Crystal  Space group  System  Method  Remark  Result  lab value
O3-NiO2  -  nanosheet, layer count 1  r2SCAN+D3(BJ)  -  theoretical direct band gap 2.073 eV  -
intermetallic MgIr2In  Fm-3m  Cd_Mg, site fraction 1/8  optB86b-vdW  doubtful: it includes the strain energy of another functional's geometry  ΔE_sub 1.33 eV  -
Zr5Te6  P-3m1  Br substituting for Te (site 3 of 3), 1 in 18  PET-MAD-S 1.6 (machine-learned potential)  -  ΔE_sub 0.14 eV  -
intermetallic YZr3 (0001)  P6_3/mmc  d_slab = 10.4 Å  PET-OMat-S (machine-learned potential)  -  surface energy 1.32 J/m^2  -
Ti4TaN4  I4/m  (100) surface, 13.3 Å film  GAM  -  theoretical energy gap 0.00 eV  -
Y6As2PS3  P-1  neutral Y vacancy (next to 3 As and 3 S), 36-atom cell  HSE12s  -  average DOS within approximately ±0.4 eV of the Fermi level 0.236 states/eV per atom  -
intermetallic VRuCoGa  F-43m  -  GGA-PBEsol  -  softest optical mode frequency at q = 0 (negative if unstable) 198.5 cm-1  -
ScPtPdIn  F-43m  (110) surface, 9.2 Å film  BLYP  -  work function 3.43 eV  -
CuNb2O6  -  (100) film, about 11 Å thick (on the ordered crystal's own axes), with S for the outermost O  GGA-PBEsol  -  net spin moment 0.03 μB per atom  -
intermetallic NbRh2Zn  I4/mmm  neutral Rh_Nb, 32-atom host supercell  r²SCAN  -  average DOS within approximately ±0.4 eV of the Fermi level 0.412 states/eV per atom  -
ordered K0.4Li0.6I  C2/m  Mg_Li (4-fold site), site fraction 1/9  rMS-RPBEl  doubtful: it includes the strain energy of another functional's geometry  ΔE_sub 2.37 eV  -
Ti5TaIr2  P-4m2  Ru substituting for Ir, 1 in 8  r²SCAN  -  ΔE_sub 1.32 eV  -
ScRh3  Pm-3m  -  r²SCAN  -  a-axis length 3.896 Å; mass density 9.934 g cm⁻³; ⟨d_NN⟩ 2.755 Å; minimum atomic pair distance r_min 2.755 Å  a = 3.903 Å (polycrystal)
niobium molybdenum rhenium sulfide (Nb2MoReS8)  Imm2  -  GFN1-xTB (tight binding)  -  average DOS within approximately ±0.4 eV of the Fermi level 0.652 states/eV per atom  -
Pb4CdTeSSe3  Pm  -  M06  -  theoretical energy gap 1.39 eV  -
Be2H3BO5  P1  neutral V_O (site 2 of 5), 33-atom supercell, elemental reference states  rVV10  -  energy of formation 7.09 eV  -
intermetallic Ba2MgBi2 (100)  Cmc2_1  d_slab = 5.0 Å  HSE  -  surface energy 0.51 J/m^2  -
IrRh5Pt4  P4/mmm  -  BEEF-vdW  -  formation energy from the elements -0.01 eV/atom  -
strontium titanium oxide (Sr3Ti2O6)  I4/mmm  -  r²SCAN  -  a-axis length 3.908 Å; c lattice constant 20.08 Å  -
strontium copper arsenide (SrCuAs)  P-6m2  -  r²SCAN  -  average DOS within approximately ±0.2 eV of the Fermi level 0.180 states/eV per atom; average Fermi velocity 3.320 10⁵ m/s  -
tantalum vanadium silicide (TaVSi)  P-62m  -  mBEEF  -  average DOS within approximately ±0.4 eV of the Fermi level 0.381 states/eV per atom; spin polarisation near the Fermi level -21.87 %; maximum site-projected spin moment 1.399 μB  -
titanium manganese iridium germanide (TiMnIrGe)  F-43m  (110) facet, d_slab = 10.5 Å  GGA-PBEsol  -  net spin moment 0.25 μB per atom  -
baddeleyite (ZrO2)  -  (110) facet, d_slab = 7.3 Å  HSE  -  theoretical direct band gap 5.420 eV  bulk ZrO2 (monoclinic, P21/c): smallest direct gap = 5.3 eV (electron energy loss spectroscopy)
CsHF  C2/m  O substituting for F, 1 in 8  PBEsol+D3  doubtful: it includes the strain energy of another functional's geometry  ΔE_sub 3.98 eV  -